Formula & Symmetry & Theory & Remark & Average volume per atom [Å^3/atom] & experimental value \\
\hline
In4(P2S6)3 & P2_1/c & revTPSS & it relaxed far from the starting structure & 28 & volume 22.39 Å³/atom (diffraction) \\
GdPt & Pnma & optB86b-vdW & - & 22 & volume 22.25 Å³/atom (diffraction) \\